DFT (LDA) predicts that Mg2SSe (P3m1) has a volume of 24.1 Å³/atom. DFT-PBE gives tetragonal ZrO₂ (zirconium oxide) (P4₂/nmc, tetragonal) (+1.5% shear strain between [001] and [100]) an electron effective mass of 0.82 m_e. rVV10 gives InSbSe3 (R3m) (+1.5% biaxial strain in the (0001) plane) a hole mass (harmonic mean over directions) of 0.355 m_e, an energy relative to the unstrained cell of 3.179 meV/atom and a mean in-plane stress, positive in tension of 1.221 GPa. r²SCAN+rVV10 predicts that YbMg2Bi2 (P-3m1) (+1.2% biaxial strain in the (0001) plane) (remark: 4f levels left out) has a theoretical smallest direct gap of 0.745 eV. As measured, unstrained YbMg2Bi2 (P-3m1) has a band gap of 0.3 eV (powder, thermal gap from Arrhenius fit of intrinsic resistivity). DFT-PBEsol predicts that Mg5S2Se2Te (I4mm) has a density of 3.837 g/cm³, a mean distance to the nearest neighbour of 2.596 Å, a lattice constant a of 3.852 Å, a lattice constant c of 27.48 Å and a mean distance from the Mg site to its first shell of neighbours of 2.719 Å. vdW-DF2 predicts that tetragonal Co₇PtPd₆ intermetallic (P4/mmm, tetragonal) (at 8 GPa) has a magnetic moment of 1.08 μB/atom. BLYP gives monoclinic Na₄RuPtSb₄ (sodium ruthenium platinum antimonide) (C2/m, monoclinic) a volume of 27.7 Å³/atom. SevenNet-0 (machine-learned potential) gives P2TaOsO8 (I-4) (remark: without LO-TO splitting) a highest zone-center phonon of 862 cm-1. BLYP gives RbMg2AsSe (I-4m2) (on the lattice of RbCd2AsSe) (remark: doubtful) a hole mass (harmonic mean over directions) of 1.696 m_e. PET-MAD-S 1.6+D3(BJ) (machine-learned potential) gives cubic F₆GeKNa (F4̄3m, cubic) a lowest optical phonon at the zone centre (negative if imaginary) of 45.41 cm⁻¹. CHGNet 0.3.0 (machine-learned potential) gives 2H delafossite AlCuO₂ (-1% biaxial strain in the (0001) plane) a volume of 10.1 Å³/atom. In the lab, unstrained AlCuO2 (P63/mmc) shows a volume of 9.99 Å³/atom (diffraction). SCAN predicts that monoclinic ZrTi₆N₇ (zirconium titanium nitride) (C2/m, monoclinic) has a density of states within about 0.4 eV of the Fermi level of 0.403 states/eV per atom. DFT-PBEsol gives rhombohedral Sc₂O₃ (scandium oxide) (R3̄c, rhombohedral) (+1% uniaxial strain along [0001]) a lattice constant a of 5.309 Å, a lattice constant c of 14.30 Å, a density of 3.937 g/cm³, a mean distance to the nearest neighbour of 2.061 Å, a shortest distance from Sc to its first shell of neighbours of 2.061 Å and a longest distance from Sc to its first shell of neighbours of 2.192 Å. As measured, unstrained Sc2O3 (Ia-3) has a density of 3.88 g/cm³. DFT-HSE06 gives orthorhombic LaNO₂Zr (I2₁2₁2₁, orthorhombic) (on the lattice of LaTiNO2) a theoretical smallest direct gap of 3.832 eV. Experimentally, unstrained LaNO2Zr (Pnma) has a band gap of 2.8 eV. SevenNet-l3i5 (machine-learned potential) predicts that Pb2AsTaO6 (Fm-3m) has a formation energy of -1.59 eV/atom. DFT-PBEsol gives TaNiAl2 (I4/mmm) (on the lattice of TaNiGa2) a theoretical band gap of 0.00 eV.